{"compound": "InGa2AsSb2", "space_group": "P3m1", "system": "(11-20) surface, 8.8 Å film", "method": "PBE", "surface energy [J/m²]": 0.33}
{"compound": "IrPd3(0 1 0)", "space_group": "P21/m", "system": "thickness t = 5.8 Å", "method": "PBEsol", "work function [eV]": 5.27}
{"compound": "rubidium cadmium bromide", "space_group": "Pm-3m", "method": "r2SCAN", "volume [Å³ per atom]": 33.4}
{"compound": "W2Si3Ge", "space_group": "Amm2", "method": "PBEsol", "lattice constant a [Å]": 4.570, "lattice constant b [Å]": 4.574, "lattice constant c [Å]": 7.917, "density [g/cm³]": 10.53, "mean distance to the nearest neighbour [Å]": 2.610, "shortest distance between two atoms [Å]": 2.590}
{"compound": "NiCu", "system": "(101) film, about 8 Å thick ({111} on the underlying cubic axes), with Al for the outermost Cu", "method": "LDA", "calculated band gap [eV]": 0.00}
{"compound": "In3Ga3P5As", "space_group": "Cm", "method": "r2SCAN", "remark": "doubtful: it includes the strain energy of another functional's geometry", "energy of formation [eV per atom]": -0.41}
{"compound": "HfTiSi2(0 1 0)", "space_group": "Pmc21", "system": "thickness t = 5.1 Å", "method": "SevenNet-0 (machine-learned potential)", "surface energy [J/m²]": 2.03}
{"compound": "nitratine (sodium nitrate)", "method": "PBEsol", "lattice constant a [Å]": 5.118, "lattice constant c [Å]": 16.55, "measured": "a = 5.07, c = 16.829 Å (soda niter (calcite type), 298 K, X-ray diffraction)"}
{"compound": "TaTi3Si4", "space_group": "Pmmm", "system": "Ta_Ti× (site 2 of 3), 32 atoms/cell", "method": "PBEsol", "mean outward shift of the defect site's first shell of neighbours [Å]": 0.024, "largest shift of a host atom [Å]": 0.047}
{"compound": "GeSiO4", "space_group": "I-4", "system": "Ge_Si×, 30 atoms/cell", "method": "PBE", "calculated widest gap near the Fermi level [eV]": 4.311, "calculated gap between filled and empty levels [eV]": 4.311}
{"compound": "magnesium metagermanate", "space_group": "C2/m", "method": "HSE06@PBE", "calculated band gap [eV]": 3.96, "measured": "MgGeO3 (Pbca): optical gap 5.68 eV (polycrystal, 295 K, diffuse reflectance)"}
{"compound": "Zr2AlC MAX phase", "space_group": "P63/mmc", "system": "(11-20) surface, 4.9 Å film", "method": "r2SCAN", "density of states within about 0.2 eV of the Fermi level [states/eV per atom]": 0.797}
{"compound": "silica", "space_group": "I-4m2", "system": "Ag_Si (site 1 of 2), 20% Ag-doped", "method": "PBEsol", "lattice constant a [Å]": 7.212, "lattice constant c [Å]": 13.96, "mean distance from the doped site to its 4 nearest neighbours [Å]": 1.990, "change in volume per atom [%]": 14.40}
{"compound": "In2GaAlN4", "space_group": "Pm", "system": "neutral N vacancy (next to 1 Ga and 3 In), 32-atom cell, from the pure elements", "method": "PBE", "defect formation energy [eV]": 1.54}
{"compound": "D022 NbPd3", "space_group": "I4/mmm", "method": "PBE", "density of states within about 0.2 eV of the Fermi level [states/eV per atom]": 0.493, "mean Fermi velocity [10⁵ m/s]": 4.416}
{"compound": "SrPtAs", "space_group": "P63/mmc", "system": "(11-20) surface, 8.6 Å film", "method": "r2SCAN", "remark": "doubtful: it includes the strain energy of another functional's geometry", "surface energy [J/m²]": 0.97}
{"compound": "Y5InN6", "space_group": "C2/m", "method": "PBE", "volume [Å³ per atom]": 14.5}
{"compound": "MoGeSi", "space_group": "I4mm", "system": "(110) surface, 4.6 Å film", "method": "PBE", "remark": "doubtful: it includes the strain energy of another functional's geometry", "surface energy [J/m²]": 1.81}
{"compound": "BeZnSTe(11-20)", "space_group": "R3m", "system": "thickness t = 5.9 Å", "method": "PBE", "ionization potential [eV]": 5.48}
{"compound": "AuSbTe2", "space_group": "R3m", "system": "(11-20) surface, 8.3 Å film", "method": "PBE", "density of states within about 0.2 eV of the Fermi level [states/eV per atom]": 0.570}
{"compound": "Co4Al3Fe", "space_group": "Im-3m", "system": "V_Fe×, 32-atom simulation cell, with respect to the elemental phases", "method": "MACE-MPA-0 (machine-learned potential)", "defect formation energy [eV]": 1.94}
{"compound": "Sn2GeSi5", "space_group": "Cm", "method": "r2SCAN", "calculated gap between filled and empty levels [eV]": 0.131}
{"compound": "Cu3TaSeS3", "space_group": "R3m", "method": "PET-OMat-S+D3(BJ) (machine-learned potential)", "energy of formation [eV per atom]": -0.57}
{"compound": "FeRu3", "space_group": "Pm-3m", "method": "PET-OMat-S (machine-learned potential)", "transverse speed of sound in a polycrystal [km/s]": 3.770, "elastic Debye temperature [K]": 526.3}